PBEsol run on Co3 Ge1 Ir1 Si3 (space group #146), uniaxial strain ∥ [11-20]: +3% finished: c = 7.855 Å, density ρ = 9.282 g/cm³, average nearest-neighbour interatomic distance = 2.338 Å, distance from cobalt to the closest atom in its first coordination shell = 2.318 Å, longest Co bond length in the first coordination shell = 2.864 Å, mean lateral strain ε_lat = -0.876 %
r²SCAN run on BaCdAsF (space group P4/nmm) (remark: doubtful) finished: c = 9.576 Å [measured: c = 9.547 Å (powder)]
r²SCAN run on C4 Ge1 Si4 Sn1 (space group #156), (10-10) biaxial strain, ε = +1% finished: c = 14.01 Å, density ρ = 4.360 g/cm³, average nearest-neighbour interatomic distance = 1.946 Å, distance from carbon to the closest atom in its first coordination shell = 1.869 Å, longest C bond length in the first coordination shell = 2.103 Å, ε⊥ (normal to the (10-10) plane) = -0.545 %
PBEsol run on hcp Cd, (0001) biaxial strain, ε = -1.5% (remark: doubtful: the k-mesh, or the interpolation on it, may be too coarse) finished: c = 5.660 Å, density ρ = 9.167 g/cm³, longest Cd bond length in the first coordination shell = 3.283 Å, ε⊥ (normal to the (0001) plane) = 0.567 % [measured: unstrained Cd (hcp, P63/mmc): a = 2.97, c = 5.61 Å (298 K), density 8.64 g/cm³ (293 K)]
PBEsol run on Cd1 Mn1 Se1 Te1 (space group #160), non-spin-polarized (remark: doubtful) finished: c = 21.08 Å
r²SCAN run on Ba2TaRuO6 (space group P4/mmm), -1% uniaxial strain along [100] finished: c = 8.126 Å, density ρ = 8.106 g/cm³, average nearest-neighbour interatomic distance = 2.149 Å, distance from tantalum to the closest atom in its first coordination shell = 1.961 Å, longest Ta bond length in the first coordination shell = 2.042 Å, mean lateral strain ε_lat = 0.256 %
PBE run on Br12 Cs4 In1 Nb1 (space group #166), uniaxial strain ∥ [11-20]: +0.8% finished: c = 39.17 Å, density ρ = 3.878 g/cm³, average nearest-neighbour interatomic distance = 2.865 Å, distance from bromine to the closest atom in its first coordination shell = 2.545 Å, longest Br bond length in the first coordination shell = 2.735 Å, mean lateral strain ε_lat = -0.236 %
PBEsol run on Ge3 N8 Si3 (space group #146), (10-10) biaxial strain, ε = -0.8% finished: c = 5.712 Å, density ρ = 4.755 g/cm³, average nearest-neighbour interatomic distance = 1.761 Å, distance from silicon to the closest atom in its first coordination shell = 1.728 Å, longest Si bond length in the first coordination shell = 1.786 Å, ε⊥ (normal to the (10-10) plane) = 0.574 %
PBE run on Hf1 O10 Zr4 (space group #87), (100) biaxial strain, ε = +1.5% finished: c = 5.189 Å, density ρ = 6.857 g/cm³, average nearest-neighbour interatomic distance = 2.212 Å, distance from oxygen to the closest atom in its first coordination shell = 2.207 Å, longest O bond length in the first coordination shell = 2.248 Å, ε⊥ (normal to the (100) plane) = -0.992 %
LDA run on La2 Pd3 Pt3 (space group #115), (100) biaxial strain, ε = +2% finished: c = 8.397 Å, density ρ = 13.70 g/cm³, average nearest-neighbour interatomic distance = 2.910 Å, distance from platinum to the closest atom in its first coordination shell = 2.909 Å, longest Pt bond length in the first coordination shell = 2.986 Å, ε⊥ (normal to the (100) plane) = -2.437 %
PBE run on O7 Ru2 Sr3 (space group #139), (100) biaxial strain, ε = -0.75% finished: c = 20.32 Å, density ρ = 6.001 g/cm³, average nearest-neighbour interatomic distance = 2.125 Å, distance from oxygen to the closest atom in its first coordination shell = 1.971 Å, longest O bond length in the first coordination shell = 2.000 Å, ε⊥ (normal to the (100) plane) = 0.380 % [measured: unstrained O7 Ru2 Sr3 (Sr3Ti2O7 type, I4/mmm): a = 3.89, c = 20.552 Å]
PBEsol run on W5Ge3 (space group P63/mcm), -0.5% biaxial strain in the (10-10) plane finished: c = 5.118 Å, density ρ = 15.71 g/cm³, average nearest-neighbour interatomic distance = 2.544 Å, distance from tungsten to the closest atom in its first coordination shell = 2.536 Å, longest W bond length in the first coordination shell = 3.217 Å, ε⊥ (normal to the (10-10) plane) = 0.488 %
PBEsol run on N3 Ti2 Zr1 (space group #139), uniaxial strain ∥ [100]: -3% finished: c = 13.05 Å, density ρ = 6.268 g/cm³, average nearest-neighbour interatomic distance = 2.082 Å, distance from zirconium to the closest atom in its first coordination shell = 2.157 Å, longest Zr bond length in the first coordination shell = 2.218 Å, mean lateral strain ε_lat = 0.770 %
PBEsol run on Al1 N4 Sc3 (space group #166), uniaxial strain ∥ [11-20]: +1% finished: c = 30.16 Å, density ρ = 4.292 g/cm³, average nearest-neighbour interatomic distance = 2.167 Å, distance from scandium to the closest atom in its first coordination shell = 2.207 Å, longest Sc bond length in the first coordination shell = 2.224 Å, mean lateral strain ε_lat = -0.204 %
PBEsol run on wurtzite BeO, (10-10) biaxial strain, ε = +0.8% finished: c = 4.413 Å, density ρ = 2.978 g/cm³, average nearest-neighbour interatomic distance = 1.647 Å, distance from beryllium to the closest atom in its first coordination shell = 1.647 Å, longest Be bond length in the first coordination shell = 1.664 Å, ε⊥ (normal to the (10-10) plane) = -0.388 % [measured: unstrained BeO (bromellite, P63mc): density 3.0104 g/cm³ (X-ray density); unstrained BeO (wurtzite, P63mc): a = 2.698, c = 4.376 Å]
PBEsol run on Ca1 In2 (space group #194), (10-10) biaxial strain, ε = +0.5% finished: c = 7.676 Å, density ρ = 5.660 g/cm³, average nearest-neighbour interatomic distance = 3.007 Å, distance from calcium to the closest atom in its first coordination shell = 3.212 Å, longest Ca bond length in the first coordination shell = 3.838 Å, ε⊥ (normal to the (10-10) plane) = -0.301 % [measured: unstrained Ca1 In2 (Ca1 In2 type, P63/mmc): a = 4.9, c = 7.75 Å]
PBE run on Mo4 N5 Zr1 (space group #71) (remark: doubtful) finished: c = 16.48 Å
PBEsol run on B2 Fe4 Mn1 P1 (space group #140), (100) biaxial strain, ε = -1.5% finished: c = 9.957 Å, density ρ = 7.530 g/cm³, average nearest-neighbour interatomic distance = 2.056 Å, distance from manganese to the closest atom in its first coordination shell = 2.128 Å, longest Mn bond length in the first coordination shell = 2.187 Å, ε⊥ (normal to the (100) plane) = 1.483 %
PBEsol run on La1 O6 Rb1 Sn2 (space group #123), (100) biaxial strain, ε = +1.5% finished: c = 8.310 Å, density ρ = 6.688 g/cm³, average nearest-neighbour interatomic distance = 2.208 Å, distance from rubidium to the closest atom in its first coordination shell = 2.887 Å, longest Rb bond length in the first coordination shell = 3.155 Å, ε⊥ (normal to the (100) plane) = -0.865 %
PBEsol run on Al11 Ta2 Ti3 (space group #99), uniaxial strain ∥ [100]: +3.6% (remark: doubtful) finished: c = 16.42 Å
PBEsol run on Cd1 O2 Zn1 (space group #156), (10-10) biaxial strain, ε = +0.75% finished: c = 5.679 Å, density ρ = 6.218 g/cm³, average nearest-neighbour interatomic distance = 2.020 Å, distance from oxygen to the closest atom in its first coordination shell = 1.943 Å, longest O bond length in the first coordination shell = 2.202 Å, ε⊥ (normal to the (10-10) plane) = -0.998 %
PBEsol run on Fe5 Ni2 Pt3 (space group #123), uniaxial strain ∥ [100]: +1.5% finished: c = 17.90 Å, density ρ = 12.94 g/cm³, average nearest-neighbour interatomic distance = 2.550 Å, distance from nickel to the closest atom in its first coordination shell = 2.493 Å, longest Ni bond length in the first coordination shell = 2.671 Å, mean lateral strain ε_lat = -0.397 %
PBE run on Pb2GaSbO6 (space group P4/mmm), -1% biaxial strain in the (100) plane finished: c = 8.055 Å, density ρ = 9.062 g/cm³, average nearest-neighbour interatomic distance = 2.121 Å, distance from gallium to the closest atom in its first coordination shell = 1.981 Å, longest Ga bond length in the first coordination shell = 2.055 Å, ε⊥ (normal to the (100) plane) = 0.707 %
r²SCAN run on tetragonal LaVO4 (space group #141), (100) biaxial strain, ε = +1% finished: c = 6.615 Å, density ρ = 4.559 g/cm³, average nearest-neighbour interatomic distance = 1.842 Å, distance from lanthanum to the closest atom in its first coordination shell = 2.456 Å, longest La bond length in the first coordination shell = 2.582 Å, ε⊥ (normal to the (100) plane) = -0.581 % [measured: unstrained LaVO4 (I41/amd): a = 7.457, c = 6.548 Å (powder)]